How well do first-principles methods describe LiInI4 (P21/c)?

Volume: measured: 40.04 Å³/atom (diffraction) | calculated: r2SCAN+rVV10 37.79 Å³/atom